DFT results

| Crystal | Space group | Functional | Remark | E_form [eV atom⁻¹] | expt. |
|---|---|---|---|---|---|
| TaSiC2 | P63mc | PBE | - | 0.06 | - |
| bulk Janus 3R-MoSSe | - | LDA | doubtful: it includes the strain energy of another functional's geometry | -0.90 | - |
| ordered Ba0.5Sr0.5ZrO3 | P4/mmm | PBEsol | doubtful | -3.36 | - |
| ordered W0.5Mo0.5HfS2.5Se1.5 | Pm | PBE+D3(BJ) | - | -0.99 | - |
| ordered Hf0.75Zr0.25N | Imm2 | PBE | doubtful: it includes the strain energy of another functional's geometry | -1.86 | - |
| ordered Cs0.5Rb0.5O | Pmmn | r²SCAN | - | -1.17 | - |
| L12 LaPb3 | Pm-3m | PBEsol | - | -0.50 | formation enthalpy -229.3 kJ/mol (300 K, direct isoperibol calorimetry) |
| lanthanum yttrium aluminum oxide LaYAl2O6 | R32 | PBEsol | doubtful: it includes the strain energy of another functional's geometry | -3.37 | - |
| intermetallic CoIrGa6 | Pmn2_1 | MACE-MPA-0 (machine-learned potential) | - | -0.33 | - |
| hafnium(IV) telluride (HfTe2) | P6_3mc | vdW-DF-C09 | doubtful: it includes the strain energy of another functional's geometry | -0.81 | - |
| ordered Mg0.5Zn0.5S0.5Se0.5 | P3m1 | PET-OMat-S (machine-learned potential) | - | -1.06 | - |
| Hg2AsI | R3m | MACE-MPA-0 (machine-learned potential) | - | -0.13 | - |